Calculated properties

Calculations on AgCs3I4 (P-42_1c) with DFT (PBE) yield a mean atomic volume of 51 A^3/atom.
Calculations on GaLiSi2O6 (Pma2) with DFT (r2SCAN) yield a mean atomic volume of 13 A^3/atom. In experiments on GaLiSi2O6 (P21/c), the volume is 10.08 Å³/atom (273 K, diffraction).
With DFT (PBE), we obtain for LuVB4 (Cmmm) a mean atomic volume of 10 A^3/atom.
Calculations on Fe2MnNi3O8 (R3m) with DFT (r2SCAN) yield a mean atomic volume of 10 A^3/atom.
With DFT (r2SCAN), we obtain for K2CsSb (Fm-3m) a mean atomic volume of 40 A^3/atom.
With DFT (r2SCAN), we obtain for LaCN2Cl (Pnma) a mean atomic volume of 16 A^3/atom. As measured, LaCN2Cl (P21/m) has a volume of 15.92 Å³/atom (diffraction).
With DFT (PBE), we obtain for Au2KO4 (I4_1/a) a mean atomic volume of 16 A^3/atom.
Calculations on tetragonal WCaSr2O6 with DFT (r2SCAN) yield a mean atomic volume of 14 A^3/atom. Experimentally, WCaSr2O6 (P21/c) has a volume of 13.84 Å³/atom (293 K, diffraction).
With DFT (PBE), we obtain for Sm2SiO4Te (P4/nbm) a mean atomic volume of 16 A^3/atom. When Sm2SiO4Te (P21/c) is measured, the volume is 16.62 Å³/atom (diffraction).
Calculations on AlMoTi2 (P4/mmm) with DFT (r2SCAN) yield a mean atomic volume of 16 A^3/atom.
With DFT (r2SCAN), we obtain for Ca5(O2)4Cl2 (C2) a mean atomic volume of 15 A^3/atom.
Calculations on K2IBr (Fm-3m) with r2SCAN+rVV10 yield a mean atomic volume of 34 A^3/atom.
With r2SCAN+rVV10, we obtain for Mn3Li2Te4 (P-3m1) a mean atomic volume of 26 A^3/atom.
With DFT (r2SCAN), we obtain for niccolite (NiAs) a mean atomic volume of 14 A^3/atom. Experiment gives it a volume of 14.07 Å³/atom (diffraction).
With DFT (r2SCAN), we obtain for Tb2Ir2CuBe (C2/m) a mean atomic volume of 16 A^3/atom.
Calculations on VNb2O6 (P4_2/mnm) with r2SCAN+rVV10 yield a mean atomic volume of 11 A^3/atom.
Calculations on ZnSi2S5 (C222) with DFT (r2SCAN) yield a mean atomic volume of 22 A^3/atom.
Calculations on Ni(OH)3·H2O (Pc) with DFT (r2SCAN) yield a mean atomic volume of 7 A^3/atom.
With r2SCAN+D4, we obtain for N4S4O3 (Fmm2) a mean atomic volume of 17 A^3/atom. Experimentally, N4S4O3 (P21/c) has a volume of 16.30 Å³/atom (diffraction).
Calculations on Na2BO3H (Pnma) with DFT (r2SCAN) yield a mean atomic volume of 10 A^3/atom. Experimentally, Na2BO3H (Pnma) has a volume of 10.67 Å³/atom (diffraction).
Calculations on K6AsI3 (P2_1/c) with DFT (PBE) yield a mean atomic volume of 51 A^3/atom.
Calculations on Ti4NbAl3 (I4/mmm) (no spin) with DFT (r2SCAN) yield a mean atomic volume of 16 A^3/atom.
Calculations on Mo2MgBaO8 (P-3m1) with hybrid DFT (HSE06) yield a mean atomic volume of 17 A^3/atom.
Calculations on Sc2BeSi2 (P4/mbm) with DFT (r2SCAN) yield a mean atomic volume of 16 A^3/atom.
Calculations on TbBS3 (Pna2_1) with DFT (PBE) yield a mean atomic volume of 20 A^3/atom. In experiments on it, the volume is 19.09 Å³/atom (298 K, diffraction).
With DFT (r2SCAN), we obtain for HfScC2 (P4/nmm) a mean atomic volume of 13 A^3/atom.
Calculations on Rh2RbSb2 (I4/mmm) with DFT (r2SCAN) yield a mean atomic volume of 27 A^3/atom.
Calculations on Mn6TiGe6 (Immm) with DFT (PBE) yield a mean atomic volume of 14 A^3/atom.
Calculations on CoFe3Sc2 (P6_3/mmc) with DFT (PBE) yield a mean atomic volume of 14 A^3/atom.
Calculations on Li2SiF6 (P312) with hybrid DFT (HSE06) yield a mean atomic volume of 10 A^3/atom.
Calculations on AlGaTe2 (Cm) with r2SCAN+rVV10 yield a mean atomic volume of 31 A^3/atom.
Calculations on Gd3RbN2F4 (P-3m1) with r2SCAN+rVV10 yield a mean atomic volume of 16 A^3/atom.